Task: estimate the rev-vdW-DF2 result for IrPdCuGa in F-43m ((001) in-plane biaxial strain of +1%) (remark: without LO-TO splitting).
Answer: highest optical phonon frequency at Γ 204 cm-1

Task: estimate the PET-OMat-S (machine-learned potential) result for YNi₂GeAs in I4mm (keeping the YNi₂GeP lattice) (remark: without LO-TO splitting).
Answer: highest optical phonon frequency at Γ 286 cm-1

Task: estimate the DFT (PBEsol) result for CdY₂SiO₆ in R-3 (keeping the CdLa₂SiO₆ lattice).
Answer: minimum optical phonon frequency ω_min at the Γ point (imaginary modes negative) 109.0 cm-1

Task: estimate the HSE06 hybrid DFT result for SrCo₂Ge₂ in I4/mmm (keeping the SrRu₂Ge₂ lattice).
Answer: net spin moment 0.81 μB per atom

Q: What does HSE06 hybrid DFT give for L12 VPd₃ (+0.75% axial strain in the [111] direction) (remark: not the ground state; doubtful)?
A: The strain energy is 0.600 meV per atom and the applied uniaxial stress (σ > 0 for tension) is 1.680 GPa.

Task: estimate the r2SCAN+SOC result for RuAgCu₂ in Pmm2.
Answer: electronic density of states near the Fermi level (within about 0.2 eV) 0.506 states/eV per atom and average band velocity magnitude at E_F 4.485 10⁵ m/s

Task: estimate the r2SCAN meta-GGA result for NiMoF₆ in R-3 (remark: doubtful).
Answer: average electron effective mass 7.36 m₀

Task: estimate the MACE-MPA-0 (machine-learned potential) result for In₂PBi in I-42d.
Answer: ΔE_f -0.08 eV per atom

Task: estimate the MACE-MPA-0 (machine-learned potential) result for NbAuAl2 in P4/mmm.
Answer: second-order elastic constant C44 30.61 GPa, ν (Hill average) 0.412, longitudinal wave speed c_L in a polycrystal 4.716 km/s, transverse acoustic velocity v_T in polycrystalline form 1.827 km/s and Debye temperature Θ_D from the average sound velocity 243.2 K

Q: What does MACE-MPA-0 (machine-learned potential) give for Al₅AsSb₄ in R3m (under +2.25% shear between [0001] and [11-20])?
A: The minimum optical phonon frequency ω_min at the Γ point (imaginary modes negative) is 37.22 cm-1.

Task: estimate the HISS result for MgLa2Al7 in P-4m2.
Answer: theoretical energy band gap 0.00 eV

Q: What does DFT (PBEsol) give for GaPTe₂Se₂ in P1?
A: The average electron effective mass is 0.64 m₀.

Task: estimate the N12 result for VNi₆Bi in P4/mmm ((001) in-plane biaxial strain of -2%).
Answer: V/N 12.0 Å^3/atom

Q: What does HSE06+D3 give for GaCl2I in C2/m (at 1.5 GPa)?
A: The cell length a is 11.47 angstrom, the b-axis length is 7.196 angstrom, the length of lattice vector c is 7.194 angstrom, the crystal density is 3.601 g/cm³, the average nearest-neighbor distance is 2.251 angstrom and the minimum first-shell coordination distance d_min of I is 2.456 angstrom.

Q: What does HSE06 hybrid DFT give for Ba₄Cd₂Sb₃P in Cm?
A: The theoretical energy band gap is 0.97 eV.

Task: estimate the DFT-LDA result for Mg₄ZrSnO₈ in P2/m (remark: doubtful: it includes the strain energy of another functional's geometry).
Answer: ΔE_f -2.99 eV per atom

Q: What does DFT (PBEsol) give for NaCdP in F-43m?
A: The Voigt–Reuss–Hill shear modulus is 30.08 GPa, the Hill-averaged Young's modulus is 75.40 GPa, the second-order elastic constant C11 is 96.88 GPa, the second-order elastic constant C12 is 28.01 GPa, the second-order elastic constant C44 is 27.48 GPa and the ν (Hill average) is 0.253.

Q: What does DFT (PBEsol) give for Sc2TaC2 in C2/c?
A: The minimum optical phonon frequency ω_min at the Γ point (imaginary modes negative) is 142.1 cm-1, the λ_ep is 0.221 and the electron mean free path (EMFP) at 300 K is 8.242 nm.

Task: estimate the DFT-LDA result for Cd2AlNO2 in Cmc21.
Answer: V/N 13.5 Å^3/atom

Q: What does PET-MAD-S 1.6 (machine-learned potential) give for CuBOSe in Cc (P = 6 GPa)?
A: The V/N is 12.1 Å^3/atom.

Q: What does DFT (PBEsol) give for NbMoN in P4/nmm?
A: The V/N is 12.2 Å^3/atom.

Q: What does r2SCAN meta-GGA give for LuCN₂F in Cmcm?
A: The crystal density is 6.896 g/cm³, the average nearest-neighbor distance is 1.619 angstrom, the cell length a is 3.399 angstrom, the b-axis length is 9.060 angstrom, the length of lattice vector c is 7.318 angstrom and the average distance from the Lu site to its 9 nearest neighbors is 2.472 angstrom.

Task: estimate the mBEEF result for SrAu5 in F-43m (remark: doubtful).
Answer: electronic density of states near the Fermi level (within about 0.2 eV) 0.326 states/eV per atom

In the lab, Si0.5Ge0.5 (alloy, amorphous) shows an optical gap of 1.45 eV (film, hydrogenated a-Si,Ge:H, about 50 at.% Ge, glow discharge, Tauc plot).
Q: What does GLLB-SC give for wurtzite SiGe in P63mc?
A: The theoretical energy band gap is 0.80 eV.

In experiments on Al2S3 (P61), the formation enthalpy is -724 kJ/mol (single crystal, 298 K).
Q: What does PET-OMat-S (machine-learned potential) give for Al2S3 in Cc?
A: The ΔE_f is -1.06 eV per atom.

Task: estimate the HSEsol result for Na₂Cu₂SeTe in P-6m2.
Answer: theoretical energy band gap 0.64 eV

In the lab, Y2C (R-3m) shows a volume of 22.71 Å³/atom (diffraction).
Task: estimate the DFT-LDA result for anti-CdCl2-type Y₂C.
Answer: V/N 21.5 Å^3/atom

Task: estimate the PET-OMat-S (machine-learned potential) result for B2NP in P-4m2 (+2.4% biaxial strain in the (110) plane).
Answer: strain energy 15.35 meV per atom and ⟨σ_∥⟩ (tension positive) 11.54 GPa

Experimentally, unstrained CoGe2 (phase not stated) has a band gap of 0 eV (metallic, no gap).
Task: estimate the HSE06 hybrid DFT result for CoGe₂ in Cmce ((001) in-plane biaxial strain of +0.75%).
Answer: theoretical energy band gap 0.00 eV

Task: estimate the PET-OMat-S (machine-learned potential) result for Zr2TiPtSi4 in Pm.
Answer: V/N 16.3 Å^3/atom

Task: estimate the PET-OMat-S (machine-learned potential) result for Fe₈Co₂SnSi in I4/mmm.
Answer: V/N 12.0 Å^3/atom

Task: estimate the r2SCAN+rVV10 result for GeBi₄Te₇ in P-3m1 (-1.6% axial strain in the [11-20] direction).
Answer: minimum optical phonon frequency ω_min at the Γ point (imaginary modes negative) 11.08 cm-1